AlB2-type CrB2 | PBEsol (remark: not the ground state) | D(E) averaged from about 0.2 eV below to about 0.2 eV above EF 0.834 states/eV per atom | mean carrier speed at the Fermi energy 2.820 10⁵ m/s | spin polarization near EF 51.89 % | maximum site-projected spin moment 0.430 μB; vs expt.: ordered moment = 0.5 μB (hexagonal C32 (AlB2-type), single crystal, for Cr, neutron scattering)
TiSnPb2O6 (space group P4mm, no. 99) | PBEsol+U | harmonic mean of the directional hole effective masses 0.664 m_e
Mn2CsF7 (space group Cmmm, no. 65) | PBE+U | a-axis length 6.427 angstrom | unit-cell parameter b 12.97 angstrom | c-axis length 3.890 angstrom
C54 TiSi2 (space group Fddd, no. 70) | LDA | longest Ti bond length in the first coordination shell 2.732 angstrom